First-principles data

Ni2SiO4 [Fd-3m], +1.6% biaxial strain in the (110) plane; SevenNet-0 (machine-learned potential) (remark: without LO-TO splitting); top zone-centre optical mode 771 1/cm; vs experimental value: unstrained Ni2SiO4 (spinel, Fd-3m): highest zone-centre phonon = 849 cm⁻¹ (Raman)
CuIO6Sr [P312], +0.75% uniaxial strain along [1-100]; PBEsol; frequency of the lowest Γ-point optical mode (negative values denote imaginary frequencies) 119.5 1/cm
Zr4AuGaN2 [P-6m2]; LDA (remark: doubtful: it includes the strain energy of another functional's geometry); E_f -1.36 eV per atom
Na3P2SbSr3 [P-62m]; PBEsol; mean atomic volume 26.7 Å³ per atom
Sr2AuO2Br [R-3m]; r2SCAN+D3(BJ)-ATM; E_f -2.29 eV per atom
SbAlNP [P2221], on the lattice of GaAlNP; r²SCAN; D(E) averaged from about 0.2 eV below to about 0.2 eV above E_F 0.144 states/eV per atom
ordered Mg0.8Zn0.2Te [R3m]; r²SCAN (remark: without LO-TO splitting); top zone-centre optical mode 287 1/cm
wurtzite AlSb, -2.25% biaxial strain in the (0001) plane; PBEsol; mean atomic volume 28.3 Å³ per atom; vs experimental value: unstrained AlSb (F-43m): volume = 28.86 Å³/atom (diffraction)
Cl2F2KRb [Cmcm]; r²SCAN; highest Γ-point phonon frequency of the simulation cell 431.4 1/cm; RbClF–KClF mixing energy (I4/mmm endmembers as reference) 6.283 meV per atom
intermetallic ZrFeRhGa [F-43m], at 12 GPa; HSE06; calculated minimum direct band gap 0.877 eV
intermetallic WRu3 [P63/mmc]; HSE06; frequency of the lowest Γ-point optical mode (negative values denote imaginary frequencies) 72.24 1/cm
intermetallic Mg3La [Pm-3m]; PBEsol (remark: without LO-TO splitting); top zone-centre optical mode 200 1/cm
manganese gallium silicide (MnGaSi) [I4/mmm], +1% biaxial strain in the (001) plane; SG4; D(E) averaged from about 0.2 eV below to about 0.2 eV above E_F 0.641 states/eV per atom; strain energy E_s 2.211 meV per atom; mean in-plane stress σ_∥ (positive = tensile) 2.907 GPa
indium gallium aluminum antimonide (InGa2AlSb4) [P-42m], +2% biaxial strain in the (001) plane, other dimensions held; HSE06 (remark: without LO-TO splitting); top zone-centre optical mode 295 1/cm
MoSe3TeZr [P3m1], +1.5% shear strain between [1-100] and [0001]; r2SCAN+rVV10; calculated VBM–CBM gap 0.00 eV
Ca4MgSe5 [R-3m]; HSE12; calculated minimum direct band gap 4.094 eV
Be2SnGeP4 [I-4], -1% biaxial strain in the (001) plane; PET-OMat-S+D3(BJ) (machine-learned potential) (remark: without LO-TO splitting); top zone-centre optical mode 642 1/cm
Li2MgZnN2 [R3m]; r²SCAN; total (electronic + ionic) dielectric constant 12.0
Mg2Ga2S2Se3 [P-3m1]; r2SCAN+D3(BJ) (remark: without LO-TO splitting); top zone-centre optical mode 457 1/cm
B4 MgS, started as wurtzite; r²SCAN (remark: without LO-TO splitting); top zone-centre optical mode 342 1/cm; vs experimental value: MgS (Fm-3m): highest zone-centre phonon = 240 cm⁻¹ (infrared spectroscopy)
MgPb3SSeTe2 [Pm]; MACE-MPA-0 (machine-learned potential); E_f -0.55 eV per atom
lanthanum yttrium copper germanide (LaYCu2Ge2) [P-3m1]; vdW-DF2; mean atomic volume 22.4 Å³ per atom
hafnium tin antimonide (Hf2SnSb3) [P-4m2], +0.75% biaxial strain in the (100) plane; r²SCAN; mean atomic volume 24.0 Å³ per atom
Y4Zr3TaAs4 [C2/m]; PET-OMat-S (machine-learned potential); bulk modulus B_0 94 GPa